tetragonal W2Co [No. 140]; N12; heat of formation 0.02 eV per atom
Hf2Ta3NbC6 [P-3m1]; SevenNet-l3i5 (machine-learned potential); C44 192.9 GPa; polycrystalline Poisson's ratio ν (Hill average) 0.262; longitudinal wave velocity of the polycrystalline aggregate 6.359 km/s; transverse acoustic velocity vT in polycrystalline form 3.610 km/s; Debye characteristic temperature from elastic data 526.6 K
trigonal TiSn3SSe7 [No. 156]; SCAN (remark: doubtful: it includes the strain energy of another functional's geometry); heat of formation -0.56 eV per atom
rhombohedral HgGaAsS [No. 160]; HISS; electron effective mass 0.09 m_0
cubic dicopper oxide [No. 224]; HSEsol; calculated bandgap 2.01 eV; vs expt.: optical gap = 2.0 eV (cuprite, cubic Pn-3m, single crystal, 300 K, Cu K-edge RIXS)
CdZnTe2 [P3m1]; rVV10; volume 34.0 Å³/atom
trigonal ScInPbCl6 [No. 149]; OFR2; calculated minimum direct band gap 2.946 eV
monoclinic SrCaIn2Sn8 [No. 12]; PBEsol; bulk modulus B 43 GPa
orthorhombic Mg2CdZnSe4 [No. 38]; HSE06; calculated minimum direct band gap 2.567 eV
hexagonal Nb2ZnC [No. 194]; r2SCAN; volume 14.5 Å³/atom
monoclinic BiY3Se6 [No. 6]; r2SCAN+D3(BJ); heat of formation -1.72 eV per atom
monoclinic In3GaAlAs5 [No. 8]; r2SCAN; directionally averaged hole effective mass (harmonic mean) 0.102 m_0